First-principles data

At the evGW0 level, InAl2N3 (space group Cmc21) shows a calculated bandgap energy of 3.55 eV.
Experimentally, RhAl (Pm-3m) has a formation enthalpy of -212.7 kJ/mol (powder, direct synthesis calorimetry). According to r²SCAN, B2 RhAl (space group Pm-3m) has an enthalpy of formation of -1.17 eV atom⁻¹.
According to r²SCAN, the LaFe2H6 (11-23) surface (space group P6/mmm) has a vacuum work function of 3.22 eV.
At the r²SCAN level, the Ti5Sn (0 1 3) surface (space group P21/m) shows a vacuum work function of 4.13 eV.